formula; space group; case; functional; remark; result; experiment
(101) PtLaSr surface; Pnma; -; r2SCAN+rVV10; -; work function 2.69 eV; -
Pb2CdO2I2; C2/m; -; r2SCAN+rVV10; -; "density 7.59 g/cm³; energy above competing phases -15 meV/atom; cohesive energy 3.41 eV/atom"; -
melilite-type ZnSr₂Ge₂O₇; -; -; HSE; -; "calculated least direct gap 4.99 eV; calculated band gap with spin-orbit coupling 4.98 eV"; band gap 4.31 eV (powder, 295 K, diffuse reflectance)
CuTaO3; C2/m; temperature: 1600; PET-MAD, by classical dynamics at 300 K; -; linear thermal expansion at 300 K in dynamics under a universal potential 1.3 10⁻⁶/K; -
Zr₅Ge₄; P6₃/mcm; -; r²SCAN; -; "shear modulus 86 GPa; Young's modulus 210 GPa"; -
(101̄) α-strontium metasilicate surface; C2/c; -; r2SCAN+rVV10; -; surface energy 0.86 J/m2; -
CoPSe; Pbca; -; r2SCAN+rVV10; -; "shear modulus 116 GPa; Young's modulus 275 GPa"; -
TiTa2O6; P-1; (011) surface; r²SCAN; -; surface energy 1.43 J/m2; -
LiGaSi2O6; C2/c; -; HSE; -; net magnetic moment 0.00 μB/atom; -
CdAg₂GeSe₄; Pc; -; HSE; -; calculated band gap 1.27 eV; -
(310) FeTi₅Sb₂ surface; I4/mcm; -; r²SCAN; -; surface energy 1.38 J/m2; -
Ge₂BAs; I4̄2d; -; r²SCAN; -; net magnetic moment 0.00 μB/atom; -
FeSiB; Cmcm; -; r²SCAN; -; formation energy 0.06 eV/atom; -
niobium arsenide; I4₁md; -; r²SCAN; -; formation energy -0.79 eV/atom; -
Nb₃CsO₈; P2₁/m; -; a fit to the RPA's screening (on r2SCAN's bands); -; inverse range of the screening 1.32 Å⁻¹; -
epsilon-Bi2O3; Pccn; -; r2SCANh; -; formation energy -1.24 eV/atom; Bi2O3 (P21/c): formation enthalpy -577 kJ/mol (298 K)
Rh₂₄Co₂₃WAs₂₄; Pm; -; r²SCAN; the magnetic order is undecided; "largest atomic moment 1.22 μB; magnetisation 0.17 T; size of the spin polarisation at Fermi level 35 %; lead of parallel spins over the best other order -1 meV per magnetic atom"; -
(111) Pt₄GdCa surface; F4̄3m; -; r²SCAN; -; surface energy 1.49 J/m2; -
CuZr₄Ge; P4/mcc; -; r²SCAN; -; volume 19.7 Å³/atom; -
LaSnO; P4/nmm; (102) surface; GGA-PBEsol; -; work function 3.00 eV; -
Ga₅FeSc; P4/mmm; -; r²SCAN; -; net magnetic moment 0.00 μB/atom; -
InSiTe₃; R3̄; -; the study of doping limits (r2SCAN+rVV10, against HSE06's band edges); -; "p-type doping limit above the valence-band top 0.13 eV; n-type doping limit below the conduction-band bottom -0.25 eV"; -
YGeO; P4/nmm; -; r²SCAN; -; bulk modulus 81 GPa; -
Fe2Co; Cmcm; -; r²SCAN; -; "shear modulus 107 GPa; Young's modulus 271 GPa"; -